First-principles data

GaCoCe (Pnma); DFT-r2SCAN; mean atomic volume 17.9 Å³ per atom
SnEu<sub>2</sub>Sb<sub>2</sub>H<sub>2</sub> (P-4m2); DFT-PBE; mean atomic volume 23.8 Å³ per atom
CuLiSe (P6<sub>3</sub>/mmc); HSE06+D3; mean atomic volume 15.1 Å³ per atom
Zr3AlN (Cmcm); DFT-r2SCAN; mean atomic volume 17.5 Å³ per atom
SnHg<sub>2</sub>F<sub>6</sub> (R-3); DFT-HSE06; mean atomic volume 19.2 Å³ per atom
potassium metavanadate (Pnma); DFT-r2SCAN; mean atomic volume 15.9 Å³ per atom; vs experiment: KVO3 (Pbcm): volume = 15.87 Å³/atom (diffraction)
CuMn2F6 (P21/c); DFT-r2SCAN; mean atomic volume 12.3 Å³ per atom
NbMnO<sub>4</sub> (I4<sub>1</sub>md); DFT-PBE; mean atomic volume 11.3 Å³ per atom
aluminum diboride (P6/mmm); DFT-PBE; mean atomic volume 8.6 Å³ per atom
V<sub>2</sub>CuNaO<sub>6</sub> (C2/c); DFT-r2SCAN; mean atomic volume 13.3 Å³ per atom
V<sub>2</sub>TiH<sub>6</sub> (Immm); DFT-r2SCAN; mean atomic volume 6.7 Å³ per atom
Ga4PbBi5 (R3m); DFT-r2SCAN; mean atomic volume 33.5 Å³ per atom
Ti<sub>3</sub>ZrBa<sub>4</sub>O<sub>12</sub> (P4mm); DFT-r2SCAN; mean atomic volume 13.5 Å³ per atom
body-centered cubic vanadium; DFT-PBE; mean atomic volume 13.4 Å³ per atom; vs experiment: volume = 13.88 Å³/atom (diffraction)
PtNiCo<sub>2</sub>N (P4/mmm); DFT-PBE; mean atomic volume 11.0 Å³ per atom
cubic spinel V<sub>2</sub>CdO<sub>4</sub>; DFT-PBE; mean atomic volume 11.8 Å³ per atom; vs experiment: volume = 11.74 Å³/atom (diffraction)